First-principles data

Q: What does MACE-MPA-0 (machine-learned potential) give for Sc4CuAgAl2 (P4/mmm)?
A: The shear modulus (Hill average) is 44.11 GPa, the Young's modulus (Hill average) is 109.6 GPa, the elastic constant C11 is 148.8 GPa, the elastic constant C12 is 6.81 GPa, the elastic constant C13 is 56.51 GPa and the elastic constant C33 is 100.9 GPa.

Task: estimate the GGA-PBEsol result for trigonal Ge<sub>2</sub>Si (P3m1, #156).
Answer: shear modulus (Hill average) 53.87 GPa, Young's modulus (Hill average) 131.3 GPa, elastic constant C11 157.4 GPa, elastic constant C12 43.60 GPa and elastic constant C13 33.03 GPa

Task: estimate the GGA-PBE result for trigonal Sn<sub>4</sub>AuPd<sub>6</sub>Ag (P-3m1, #164).
Answer: shear modulus (Hill average) 21.89 GPa, Young's modulus (Hill average) 61.80 GPa, elastic constant C11 160.0 GPa, elastic constant C12 115.4 GPa, elastic constant C13 82.97 GPa and elastic constant C33 168.4 GPa

Q: What does PET-MAD-S 1.6+D3(BJ) (machine-learned potential) give for monoclinic YSc<sub>5</sub>N<sub>6</sub> (C2/m, #12)?
A: The shear modulus (Hill average) is 160.6 GPa, the Young's modulus (Hill average) is 375.7 GPa, the Poisson's ratio (Hill average) is 0.170, the longitudinal speed of sound in a polycrystal is 9.257 km/s, the transverse speed of sound in a polycrystal is 5.840 km/s and the elastic Debye temperature is 843.2 K.

Q: What does GFN1-xTB (tight binding) give for orthorhombic Ga<sub>3</sub>P<sub>2</sub>As (Imm2, #44) (same cell size and shape as In<sub>3</sub>P<sub>2</sub>As)?
A: The shear modulus (Hill average) is 26.24 GPa, the Young's modulus (Hill average) is 59.95 GPa, the Poisson's ratio (Hill average) is 0.142, the longitudinal speed of sound in a polycrystal is 4.213 km/s, the transverse speed of sound in a polycrystal is 2.721 km/s and the elastic Debye temperature is 296.3 K.

Task: estimate the MACE-MPA-0 (machine-learned potential) result for rhombohedral Ni<sub>4</sub>CoSi<sub>10</sub> (R-3m, #166).
Answer: shear modulus (Hill average) 55.77 GPa, Young's modulus (Hill average) 151.1 GPa, elastic constant C11 255.4 GPa, elastic constant C12 136.8 GPa, elastic constant C13 127.8 GPa and elastic constant C33 265.6 GPa

Task: estimate the PET-OMAD-S (machine-learned potential) result for monoclinic In<sub>7</sub>Cu<sub>2</sub>Ag<sub>2</sub>Au (P2, #3).
Answer: shear modulus (Hill average) 9.44 GPa, Young's modulus (Hill average) 27.12 GPa, Poisson's ratio (Hill average) 0.437, longitudinal speed of sound in a polycrystal 3.004 km/s, transverse speed of sound in a polycrystal 1.007 km/s and elastic Debye temperature 125.7 K

Task: estimate the GGA-PBEsol result for CsKNb2O6 (P4/mmm).
Answer: shear modulus (Hill average) 117.7 GPa, Young's modulus (Hill average) 291.2 GPa, elastic constant C11 339.8 GPa, elastic constant C12 129.8 GPa and elastic constant C13 85.91 GPa

Measurements on ZnTe (F-43m) find a shear modulus of 23.5 GPa, a Young's modulus of 64 GPa (zincblende, isotropic polycrystal average), a C11 of 71.34 GPa (cubic, single crystal, 298 K, constant E), a C12 of 40.7 GPa (300 K), a C44 of 31.2 GPa (cubic) and a Poisson's ratio of 0.3 (isotropic average of measured elastic constants).
Q: What does GGA-PBEsol give for zinc-blende ZnTe (remark: doubtful)?
A: The shear modulus (Hill average) is 24.09 GPa, the Young's modulus (Hill average) is 62.89 GPa, the elastic constant C11 is 74.77 GPa, the elastic constant C12 is 43.44 GPa, the elastic constant C44 is 32.15 GPa and the Poisson's ratio (Hill average) is 0.305.

Q: What does MEAM (force field) give for hexagonal Co<sub>3</sub>Mn (P-6m2, #187)?
A: The shear modulus (Hill average) is 70.44 GPa, the Young's modulus (Hill average) is 187.4 GPa, the elastic constant C11 is 291.6 GPa, the elastic constant C12 is 139.5 GPa, the elastic constant C13 is 123.9 GPa and the elastic constant C33 is 300.2 GPa.

Q: What does SevenNet-l3i5 (machine-learned potential) give for rhombohedral Ti<sub>2</sub>Ta<sub>5</sub>C<sub>6</sub>Si (R3m, #160)?
A: The shear modulus (Hill average) is 113.9 GPa, the Young's modulus (Hill average) is 295.3 GPa, the elastic constant C11 is 410.8 GPa, the elastic constant C12 is 152.8 GPa, the elastic constant C13 is 173.7 GPa and the elastic constant C33 is 357.9 GPa.

Task: estimate the PET-MAD-S 1.6 (machine-learned potential) result for HfV3N4 (R-3m).
Answer: shear modulus (Hill average) 119.2 GPa, Young's modulus (Hill average) 309.6 GPa, elastic constant C11 387.8 GPa, elastic constant C12 155.2 GPa, elastic constant C13 209.4 GPa and elastic constant C33 386.5 GPa

Q: What does SevenNet-l3i5 (machine-learned potential) give for Ce3ZrO8 (P4/mmm)?
A: The shear modulus (Hill average) is 75.85 GPa, the Young's modulus (Hill average) is 200.8 GPa, the elastic constant C11 is 288.1 GPa, the elastic constant C12 is 177.2 GPa, the elastic constant C13 is 103.7 GPa and the elastic constant C33 is 358.9 GPa.

Task: estimate the MACE-MPA-0 (machine-learned potential) result for cubic TaCaO<sub>3</sub> (Pm-3m, #221).
Answer: shear modulus (Hill average) 56.75 GPa, Young's modulus (Hill average) 155.1 GPa, elastic constant C11 380.8 GPa, elastic constant C12 100.0 GPa, elastic constant C44 27.66 GPa and Poisson's ratio (Hill average) 0.366

Task: estimate the SevenNet-l3i5 (machine-learned potential) result for tetragonal ZrTiC<sub>2</sub> (P4/nmm, #129).
Answer: shear modulus (Hill average) 159.5 GPa, Young's modulus (Hill average) 384.3 GPa, elastic constant C11 429.4 GPa, elastic constant C12 134.5 GPa, elastic constant C13 84.52 GPa and elastic constant C33 485.9 GPa

Q: What does SevenNet-0 (machine-learned potential) give for rhombohedral yttrium orthoaluminate (YAlO<sub>3</sub>) (R32, #155)?
A: The shear modulus (Hill average) is 73.52 GPa, the Young's modulus (Hill average) is 192.2 GPa, the elastic constant C11 is 291.4 GPa, the elastic constant C12 is 134.4 GPa, the elastic constant C13 is 111.6 GPa and the elastic constant C33 is 219.5 GPa.

Q: What does rigid-ion Morse (force field) give for rhombohedral CaSrO<sub>2</sub> (R-3m, #166)?
A: The shear modulus (Hill average) is 51.99 GPa, the Young's modulus (Hill average) is 131.9 GPa, the elastic constant C11 is 158.8 GPa, the elastic constant C12 is 54.09 GPa, the elastic constant C13 is 70.96 GPa and the elastic constant C33 is 147.0 GPa.

In experiments on InSb (F-43m), the shear modulus is 23 GPa (isotropic average). In experiments on InSb (zincblende, F-43m), the Young's modulus is 61.9 GPa (isotropic polycrystal average).
Q: What does GGA-PBE give for wurtzite indium antimonide (P6<sub>3</sub>mc, #186) (remark: doubtful)?
A: The shear modulus (Hill average) is 19.27 GPa, the Young's modulus (Hill average) is 49.26 GPa, the elastic constant C11 is 65.70 GPa, the elastic constant C12 is 26.44 GPa, the elastic constant C13 is 18.32 GPa and the elastic constant C33 is 75.38 GPa.

Q: What does MACE-MPA-0+D3(BJ) (machine-learned potential) give for Mg4HfTiS8 (P2221)?
A: The shear modulus (Hill average) is 16.88 GPa, the Young's modulus (Hill average) is 46.88 GPa, the Poisson's ratio (Hill average) is 0.389, the longitudinal speed of sound in a polycrystal is 5.229 km/s, the transverse speed of sound in a polycrystal is 2.232 km/s and the elastic Debye temperature is 275.3 K.

Task: estimate the MACE-MPA-0 (machine-learned potential) result for monoclinic Co<sub>2</sub>FeCrN<sub>4</sub> (Cm, #8).
Answer: shear modulus (Hill average) 37.90 GPa, Young's modulus (Hill average) 98.92 GPa, Poisson's ratio (Hill average) 0.305, longitudinal speed of sound in a polycrystal 4.693 km/s, transverse speed of sound in a polycrystal 2.486 km/s and elastic Debye temperature 390.1 K

Measurements on CrSi2 (P6422) find a shear modulus of 153.3 GPa (single crystal), a Young's modulus of 347 GPa, a C11 of 372.2 GPa (single crystal), a C12 of 45.3 GPa (single crystal) and a C13 of 82.6 GPa (single crystal).
Q: What does r2SCAN+rVV10 give for hexagonal chromium disilicide (CrSi<sub>2</sub>) (P6<sub>4</sub>22, #181)?
A: The shear modulus (Hill average) is 178.8 GPa, the Young's modulus (Hill average) is 423.2 GPa, the elastic constant C11 is 461.5 GPa, the elastic constant C12 is 75.98 GPa and the elastic constant C13 is 116.2 GPa.

Q: What does MACE-MPA-0 (machine-learned potential) give for orthorhombic MgYGe (Cmcm, #63)?
A: The shear modulus (Hill average) is 43.47 GPa, the Young's modulus (Hill average) is 105.5 GPa, the Poisson's ratio (Hill average) is 0.213, the longitudinal speed of sound in a polycrystal is 5.110 km/s, the transverse speed of sound in a polycrystal is 3.085 km/s and the elastic Debye temperature is 359.6 K.

Q: What does PET-OMat-S (machine-learned potential) give for Co2MoVSb4 (P-6m2)?
A: The shear modulus (Hill average) is 57.29 GPa, the Young's modulus (Hill average) is 148.9 GPa, the elastic constant C11 is 166.7 GPa, the elastic constant C12 is 83.59 GPa, the elastic constant C13 is 107.1 GPa and the elastic constant C33 is 202.7 GPa.

Q: What does SevenNet-0+D3(BJ) (machine-learned potential) give for tetragonal SrLi<sub>4</sub>Se<sub>2</sub>Br<sub>2</sub> (P4/mmm, #123)?
A: The shear modulus (Hill average) is 11.97 GPa, the Young's modulus (Hill average) is 31.40 GPa, the elastic constant C11 is 51.05 GPa, the elastic constant C12 is 22.07 GPa, the elastic constant C13 is 17.87 GPa and the elastic constant C33 is 36.93 GPa.

Experimentally, Mg2Ge (Fm-3m) has a shear modulus of 46.9 GPa (single crystal, isotropic average of measured single-crystal elastic constants), a C11 of 117.9 GPa, a C12 of 23 GPa (sound velocities) and a C44 of 46.5 GPa.
Task: estimate the SevenNet-0 (machine-learned potential) result for cubic magnesium germanide.
Answer: shear modulus (Hill average) 20.10 GPa, Young's modulus (Hill average) 52.89 GPa, elastic constant C11 76.39 GPa, elastic constant C12 33.46 GPa, elastic constant C44 19.24 GPa and Poisson's ratio (Hill average) 0.316

Q: What does LDA give for tetragonal InScN<sub>2</sub> (P4/mmm, #123)?
A: The shear modulus (Hill average) is 126.7 GPa, the Young's modulus (Hill average) is 315.8 GPa, the elastic constant C11 is 403.0 GPa, the elastic constant C12 is 93.51 GPa and the elastic constant C13 is 135.7 GPa.

Q: What does PBE+D3(BJ) give for trigonal Ga<sub>4</sub>Te<sub>2</sub>SeS (P3m1, #156)?
A: The shear modulus (Hill average) is 18.00 GPa, the Young's modulus (Hill average) is 45.05 GPa, the elastic constant C11 is 81.95 GPa, the elastic constant C12 is 20.50 GPa and the elastic constant C13 is 12.43 GPa.

Q: What does MACE-MPA-0 (machine-learned potential) give for tetragonal Al<sub>9</sub>CuAgIr (P4mm, #99)?
A: The shear modulus (Hill average) is 17.31 GPa, the Young's modulus (Hill average) is 49.18 GPa, the elastic constant C11 is 153.9 GPa, the elastic constant C12 is 77.41 GPa, the elastic constant C13 is 80.19 GPa and the elastic constant C33 is 151.4 GPa.

Q: What does GGA-PBE give for monoclinic WZnO<sub>3</sub> (C2/m, #12)?
A: The shear modulus (Hill average) is 48.89 GPa, the Young's modulus (Hill average) is 132.8 GPa, the Poisson's ratio (Hill average) is 0.358, the longitudinal speed of sound in a polycrystal is 5.116 km/s, the transverse speed of sound in a polycrystal is 2.404 km/s and the elastic Debye temperature is 355.2 K.

Q: What does SevenNet-l3i5 (machine-learned potential) give for RuMnO4 (Pmmm)?
A: The shear modulus (Hill average) is 68.95 GPa and the Young's modulus (Hill average) is 181.5 GPa.

Task: estimate the PET-MAD-S 1.6 (machine-learned potential) result for hexagonal HfGaN<sub>2</sub>F (P-6m2, #187).
Answer: shear modulus (Hill average) 39.94 GPa, Young's modulus (Hill average) 111.8 GPa, elastic constant C11 247.3 GPa, elastic constant C12 181.8 GPa, elastic constant C13 69.78 GPa and elastic constant C33 580.9 GPa

Experiment gives NaI (Fm-3m) a shear modulus of 8.4 GPa, a Young's modulus of 22 GPa, a C11 of 30.25 GPa (NaCl structure, single crystal, 298 K, adiabatic, ultrasonic), a C12 of 9.12 GPa (cubic, single crystal), a C44 of 7.37 GPa (single crystal, 293 K, ultrasonic) and a Poisson's ratio of 0.274 (298.15 K).
Task: estimate the PET-OMAD-S+D3(BJ) (machine-learned potential) result for cubic sodium iodide (NaI) (Fm-3m, #225).
Answer: shear modulus (Hill average) 10.93 GPa, Young's modulus (Hill average) 27.74 GPa, elastic constant C11 47.01 GPa, elastic constant C12 6.47 GPa, elastic constant C44 7.04 GPa and Poisson's ratio (Hill average) 0.269